Calculated properties

r2SCAN+D3(BJ) run on monoclinic TiNbAl₆ (space group C2/m, no. 12), In_Al center (next to 8 Al, 1 Nb and 3 Ti), on 1 of 18 sublattice sites finished: N(E) within ~0.4 eV of EF = 0.299 states/eV per atom
DFT (PBEsol) run on rhombohedral CoNiAl₃ (space group R3m, no. 160) finished: N(E) within ~0.4 eV of EF = 0.841 states/eV per atom, spin polarization P close to the Fermi level = -37.25 %, largest single-site spin moment (m_max) = 1.116 Bohr magnetons
DFT (LDA) run on tetragonal indium (space group I4/mmm, no. 139), Cd_In center, on 1 of 27 sublattice sites finished: N(E) within ~0.4 eV of EF = 0.443 states/eV per atom
PW91 run on rhombohedral MoRe₃S₄Te₄ (space group R3m, no. 160) finished: N(E) within ~0.4 eV of EF = 0.257 states/eV per atom
DFT (PBEsol) run on tetragonal ZrCoNiSi₂ (space group I-4m2, no. 119) finished: N(E) within ~0.4 eV of EF = 0.657 states/eV per atom, spin polarization P close to the Fermi level = 2.01 %, largest single-site spin moment (m_max) = 0.400 Bohr magnetons
DFT (PBEsol) run on trigonal ordered SnWS₂Te₁.₅Se₀.₅ (space group P3m1, no. 156) finished: N(E) within ~0.4 eV of EF = 0.365 states/eV per atom
DFT (PBE) run on Pd (space group Fm-3m), neutral Pd vacancy, 27-atom cell (remark: doubtful) finished: N(E) within ~0.4 eV of EF = 1.629 states/eV per atom
revTPSS run on rhombohedral InVO₃ (space group R3c, no. 161) finished: N(E) within ~0.4 eV of EF = 0.398 states/eV per atom, spin polarization P close to the Fermi level = 95.86 %, largest single-site spin moment (m_max) = 1.780 Bohr magnetons
LAK run on Ru3IrO8 (space group Pmmm) finished: N(E) within ~0.4 eV of EF = 0.505 states/eV per atom
LAK run on TaCo2Al (space group P4/mmm), Cu substituting for Co, 25% Cu finished: N(E) within ~0.4 eV of EF = 0.528 states/eV per atom, spin polarization P close to the Fermi level = 12.56 %, total spin magnetic moment of the cell = 3.552 Bohr magnetons, largest single-site spin moment (m_max) = 1.487 Bohr magnetons
DFT (LDA) run on rhombohedral MnGa₄ (space group R-3m, no. 166) finished: N(E) within ~0.4 eV of EF = 0.420 states/eV per atom, largest single-site spin moment (m_max) = 0.923 Bohr magnetons [experiment: MnGa4 (Im-3m): ordered moment 0.8 μB (for Mn, at 1.5 K, by neutron powder diffraction, on a polycrystal)]
DFT (PBEsol) run on tetragonal ordered Cs₀.₂₅K₀.₂₅Na₀.₅ (space group P4/mmm, no. 123) finished: N(E) within ~0.4 eV of EF = 0.681 states/eV per atom, highest zone-center phonon frequency of the computed cell = 94.78 cm-1, ΔE_mix vs. P4/mmm CsK₃ and P4/mmm CsNa₃ = -1.491 meV atom⁻¹
DFT (r2SCAN) run on cubic Si₄GeC₃ (space group P-43m, no. 215), Si_C[0] center, calculated in a cell of 64 atoms finished: N(E) within ~0.4 eV of EF = 0.087 states/eV per atom
rev-vdW-DF2 run on Sn2Si3C4Ge (space group Cm) finished: N(E) within ~0.4 eV of EF = 0.098 states/eV per atom
DFT (PBEsol) run on orthorhombic PtPdGe₂(1 0 0) (space group Pmn2₁, no. 31), 7.3-Å-thick slab finished: N(E) within ~0.4 eV of EF = 0.458 states/eV per atom
DFT (PBEsol) run on hexagonal V₂InC (space group P6₃/mmc, no. 194), Cl_C center, 12.5% Cl-doped, at a (0001) biaxial strain of +1.5% (ordered structure's axes) finished: N(E) within ~0.4 eV of EF = 0.701 states/eV per atom
DFT (PBEsol) run on ScCo2Si2 (space group I4/mmm) finished: N(E) within ~0.4 eV of EF = 0.548 states/eV per atom
DFT (r2SCAN) run on In2Ga2AsSb3 (space group R3m) finished: N(E) within ~0.4 eV of EF = 0.058 states/eV per atom
MS2 run on V3Sb2 (space group R-3m) finished: N(E) within ~0.4 eV of EF = 0.710 states/eV per atom
DFT (PBE) run on orthorhombic LaSbTe (space group Cmme, no. 67), Nb_Sb center, +0.8% biaxial strain in the (110) plane (indexed on the ordered cell), 1 in 8 (remark: doubtful) finished: N(E) within ~0.4 eV of EF = 0.495 states/eV per atom
DFT (LDA) run on Hf3Zr2N5 (space group R-3m), neutral N vacancy (next to 6 Hf), 30-atom cell finished: N(E) within ~0.4 eV of EF = 0.318 states/eV per atom
DFT (PBEsol) run on trigonal Ti₃W₃Al₂C₄ (space group P-3m1, no. 164), V_W[0] center (3-fold site), calculated in a cell of 48 atoms finished: N(E) within ~0.4 eV of EF = 0.346 states/eV per atom
DFT (PBEsol) run on LiAlNi4Se8 (space group I-4m2), neutral Se vacancy (next to 1 Al and 3 Ni), 28-atom cell finished: N(E) within ~0.4 eV of EF = 0.620 states/eV per atom
r2SCAN+rVV10 run on trigonal Pd₆GeSi₂ (space group P3, no. 143), V_Si[0] center (site 1 of 2), calculated in a cell of 27 atoms finished: N(E) within ~0.4 eV of EF = 0.329 states/eV per atom
PBE+D3(BJ) run on 1T-niobium disulfide (space group P-3m1, no. 164), N_S center, (0001)-oriented, in-plane biaxial strain of +1%, 1 of 18 sites doped finished: N(E) within ~0.4 eV of EF = 0.493 states/eV per atom
DFT (PBE) run on rhombohedral TaCo₂ (space group R-3m, no. 166), Ta_Co[0] center (site 1 of 2), (111)-oriented, in-plane biaxial strain of +1%, supercell size 24 atoms finished: N(E) within ~0.4 eV of EF = 1.302 states/eV per atom
DFT (r2SCAN) run on trigonal Ti₃Nb₃Al₂C₄ (space group P-3m1, no. 164) finished: N(E) within ~0.4 eV of EF = 0.301 states/eV per atom
DFT (PBEsol) run on hexagonal WPdSi (space group P-62m, no. 189) finished: N(E) within ~0.4 eV of EF = 0.632 states/eV per atom
DFT (PBEsol) run on orthorhombic PtSi (space group Pnma) finished: N(E) within ~0.4 eV of EF = 0.254 states/eV per atom
BLYP run on tetragonal Ti₃C₂F (space group P-4m2, no. 115) finished: N(E) within ~0.4 eV of EF = 0.744 states/eV per atom
DFT (r2SCAN) run on kotulskite (PdTe) (space group P63/mmc) finished: N(E) within ~0.4 eV of EF = 0.481 states/eV per atom
DFT (r2SCAN) run on tetragonal LaCo₂Ge₂ (space group I4/mmm, no. 139) finished: N(E) within ~0.4 eV of EF = 0.780 states/eV per atom